Crystal, Symmetry, Case, Method, Remark, Calculated Eg (direct) [eV], measured
dicesium tin hexaiodide double perovskite, -, -, PBE0@PBE, -, 1.701, -
Al₄PAs₂Sb, R3m, -, HSEsol, -, 1.270, -
Ga₅As₄Sb (010) surface, Cm, t_film = 8.2 Å, HSE06@PBE, -, 1.753, -
Ga₃InAl₂Sb₆, Cm, -, HSE03, -, 0.577, -
ZnCdS₂ (112̄0) surface, R3m, t_film = 8.0 Å, HSE06@PBE, -, 2.917, -
BaAgAs, P63/mmc, "(11-20) surface, 11.4 Å film", HSE06+D3(BJ), -, 0.621, -
Cs₂TeI₆ (cesium hexaiodotellurate(IV)), Fm3̄m, "(111)-oriented surface, t_film = 20.1 Å", DFT (PBEsol), -, 1.242, -
In₃P₂Sb (112̄0) surface, P3m1, t_film = 4.4 Å, HSE06 hybrid DFT, -, 2.381, -
wurtzite AlP, P63mc, "(10-10) surface, 6.7 Å film", DFT (PBE), -, 2.141, bulk AlP (F-43m): smallest direct gap = 3.6 eV (298 K)
GaInSe₂, R3m, -, HSE06 hybrid DFT, -, 1.141, -
SnPb₂SeTe₂ (101̄0) surface, P3̄m1, t_film = 11.8 Å, DFT (PBE), -, 0.479, -
Ga₂S₂Se, Cc, -, HSE06@PBE, -, 2.064, -
PbTe (lead monotelluride), Fm3̄m, "(110)-oriented surface, t_film = 13.5 Å", HSE06 hybrid DFT, -, 1.202, "bulk PbTe (rocksalt, Fm-3m): smallest direct gap = 0.32 eV (300 K)"
Cd₄CsP₃ (112̄0) surface, R3̄m, t_film = 10.9 Å, r²SCAN+D3(BJ)-ATM, -, 0.444, -
TeO₃ (tellurium(VI) oxide), Pnma, "(100)-oriented surface, t_film = 10.6 Å", RPBE, -, 0.483, -
chalcopyrite TlCuSe₂ (110) surface, -, t_film = 8.3 Å, HSEsol, -, 0.737, -
MgBeO₂ (112̄0) surface, P3m1, t_film = 9.1 Å, DFT (PBE), -, 3.494, -
wurtzite magnesium telluride (101̄0) surface, -, t_film = 11.9 Å, HSE06@PBE, -, 3.289, "bulk MgTe (β, wurtzite, P63mc): band gap = 3.49 eV (direct)"
In₃PAsSb (010) surface, Cm, t_film = 6.6 Å, HSE06 hybrid DFT, -, 1.450, -
AlTaO4, Pbcn, "(010) surface, 16.9 Å film", HSE06@PBE, -, 5.261, -
ZnTe, F-43m, "(110) surface, 10.6 Å film", HSE06@PBE, -, 2.749, bulk ZnTe (F-43m): band gap = 2.29 eV (298 K)
α-germanium(II) sulfide, -, "atomically thin sheet, layer count 1", PBE0@PBE, -, 3.157, "bulk GeS (Pnma): smallest direct gap = 1.7 eV (single crystal, 20 K, photoreflectance)"
2H-carborundum (101̄0) surface, P6₃mc, "5.4 Å slab, dangling bonds saturated with H", HSE06@PBE, -, 4.556, "bulk SiC (cubic, F-43m): smallest direct gap = 6.0 eV (300 K)"
AlIn₂P₂As (010) surface, Cm, t_film = 10.3 Å, PBE0@PBE, -, 2.680, -
BiSnSbTe₄, P2₁/m, -, HSE06@PBE, "doubtful: the step to a band edge, which was taken from another method's bands, may not hold here", 0.518, -
SnGe₃Se₂Te₂ (010) surface, Cm, t_film = 6.2 Å, DFT-LDA, -, 0.690, -
AlGaN₂ (112̄0) surface, R3m, t_film = 9.4 Å, DFT (PBE), -, 2.221, -
wurtzite indium monoarsenide, -, -, HSE06 hybrid DFT, -, 0.473, "InAs (wurtzite, P63mc): band gap = 0.44 eV (nanostructure, 300 K, polarized photocurrent spectroscopy)"
LaRbCl₄ (112̄0) surface, R3̄m, t_film = 5.1 Å, PBE+D3(BJ), -, 4.277, -
wurtzite aluminium nitride (112̄0) surface, P6₃mc, t_film = 7.8 Å, HSE06@PBE, -, 3.947, "bulk AlN (wurtzite, P63mc): band gap = 6.2 eV (300 K, direct)"
Ga₄In₂SeS₅, Cm, "atomically thin sheet, layer count 2", PBE0@PBE, -, 3.067, -
ZnCdO₂ (112̄0) surface, R3m, t_film = 6.9 Å, HSE06 hybrid DFT, -, 2.196, -